Simulation summary

At the rev-vdW-DF2 level, ordered Hf0.5Zr0.5O2 (space group Cmmm, No. 65) (uniaxial [001] strain of +2%) shows a calculated electronic band gap of 3.6 eV.

According to vdW-DF-cx, MoSeTe (space group P6_3mc, No. 186) (under biaxial strain of +1.5% in the (0001) plane, other dimensions fixed) has a calculated electronic band gap of 0.7 eV.

At the DFT (PBEsol) level, Zr3CN2 (space group C2/m, No. 12) (in the Ti3CN2 lattice) shows a calculated electronic band gap of 0.0 eV.

According to revTPSS, BiSn2Ni3Cu (space group Cm, No. 8) has a calculated electronic band gap of 0.0 eV.

According to DFT (r2SCAN), AlNb (space group P4/mmm) has a calculated electronic band gap of 0.0 eV.

According to hybrid DFT (HSE06), gamma-CuBr (space group F-43m) has a calculated electronic band gap of 2.2 eV. When CuBr (F-43m) is measured, the band gap is 2.98 eV (zincblende).

At the DFT (PBEsol) level, hafnium(IV) oxide (space group Pbcn, No. 60) shows a calculated electronic band gap of 4.7 eV. When HfO2 (phase not stated) is measured, the band gap is 6.0 eV.

According to DFT (PBE), FeNiNaAs2 (space group I-4m2, No. 119) has a calculated electronic band gap of 0.0 eV.

According to PBEsol0, ordered LiTa0.5Nb0.5O3 (space group R3, No. 146) (at 6 GPa) has a calculated electronic band gap of 5.9 eV.

According to GLLB-SC, cubic sodium tetraselenoantimonate (under biaxial strain of -1% in the (001) plane) has a calculated electronic band gap of 2.0 eV.

According to DFT (PBE), an ultrathin sheet of stannous sulfide has a calculated electronic band gap of 1.5 eV.

At the HSE06@PBE level, SnSi5C6 (space group R3) (+1.6% biaxial strain in the (0001) plane) (remark: doubtful: the k-points may have missed a band edge, or a crossing of bands) shows a calculated electronic band gap of 3.4 eV.

According to HSE03, CuAu-ordered Ga0.5In0.5P has a calculated electronic band gap of 1.7 eV. Experiment gives Ga0.5In0.5P (alloy, F-43m) a band gap of 1.9 eV (295 K).

At the hybrid DFT (HSE06) level, BiSnSbSe4 (space group R3m, No. 160) shows a calculated electronic band gap of 0.4 eV.

At the DFT-LDA level, lithium tetrachlorogallate (space group C2/m, No. 12) (uniaxial [010] strain of +3%) shows a calculated electronic band gap of 3.0 eV.

According to DFT (PBEsol), MoW2ZrN4 (space group P2/m, No. 10) (under biaxial strain of -3% in the (001) plane, other dimensions fixed) has a calculated electronic band gap of 0.0 eV.

According to DFT (PBE), alpha-NaVO3 (space group C2/c) (-1% biaxial strain in the (001) plane) has a calculated electronic band gap of 3.2 eV. Experimentally, unstrained NaVO3 (C2/c) has a band gap of 3.1 eV (powder, 295 K, diffuse reflectance).

At the optB88-vdW level, Hf2ScAlO7 (space group C2, No. 5) shows a calculated electronic band gap of 4.1 eV.

According to DFT-LDA, Li2K2AsBr (space group R3m, No. 160) (at 1 GPa) has a calculated electronic band gap of 0.2 eV.

At the GLLB-SC level, an ultrathin sheet of Sb2SeTe2 (uniaxial strain εxx = -0.5%, x ∥ shortest lattice vector) shows a calculated electronic band gap of 1.4 eV.

According to revPBE, baddeleyite-type TiO2 (space group P21/c) has a calculated electronic band gap of 2.3 eV. In the lab, TiO2 (anatase, I41/amd) shows a band gap of 3.26 eV (powder, 300 K, UV-VIS-NIR reflection spectroscopy).

At the WC level, Ga6P5As (space group P3m1, No. 156) shows a calculated electronic band gap of 0.9 eV.

According to DFT (PBEsol), GeZrO4 (space group Pc, No. 7) has a calculated electronic band gap of 3.5 eV.

At the DFT (PBE) level, Sr2HfPbO6 (space group I4/m) (on the lattice of Sr2HfSnO6) shows a calculated electronic band gap of 2.6 eV.